First-principles data

Calculations on FeRhPd2 in P4/mmm (spins 120° spiral) with LDA yield a magnetization M of 0.00 μ_B/atom. With LDA (VWN), we obtain for δ-Al3Ni2 in #164 a density of states within about 0.2 eV of the Fermi energy of 0.259 states/eV per atom. With r²SCAN, we obtain for vanadium borate in #148 (remark: not the ground state) a cell volume per atom of 9.0 Å3/atom. In the lab, VBO3 (R-3c) shows a volume of 8.64 Å³/atom (diffraction). Calculations on Fe3Rh2PtNi2 in Cm with r²SCAN yield a mean Fe-site bond distance (CN = 12) of 2.626 Å.